First-principles data

LaFeO3 [Pm-3m]
functional: PBEsol
electronic density of states near the Fermi level (within about 0.2 eV): 0.466 states/eV per atom
spin polarisation in the vicinity of the Fermi level: -62.14 %
max. atomic spin moment ms: 2.248 μ_B
energy per atom referenced to the R-3c structure: 12.84 meV atom⁻¹
measured: LaFeO3 (Pnma): ordered moment 4.65 μB (for Fe, 43 K, neutron powder diffraction)

Ta3NbS10 [P4mm], at 4 GPa
functional: PBE
electronic density of states near the Fermi level (within about 0.4 eV): 0.401 states/eV per atom

CaCd2AsBi [P3m1]
functional: LDA
electronic density of states near the Fermi level (within about 0.2 eV): 0.044 states/eV per atom

L10 TiGa
functional: PBEsol
V/N: 15.1 Å³ per atom

PbSiPAs [R3m], at 8 GPa
functional: rev-vdW-DF2
remark: doubtful
electronic density of states near the Fermi level (within about 0.2 eV): 0.273 states/eV per atom

CaNi₂As₂ [I4/mmm]
functional: SCAN
electronic density of states near the Fermi level (within about 0.2 eV): 0.455 states/eV per atom

In₂GaPAs₂ [P3m1]
functional: PBE+D3(BJ)
formation enthalpy: -0.19 eV atom⁻¹

molybdenum [Fm-3m]
functional: r2SCAN
electronic density of states near the Fermi level (within about 0.2 eV): 1.156 states/eV per atom
mean magnitude of the group velocity on the Fermi surface: 5.639 10⁵ m/s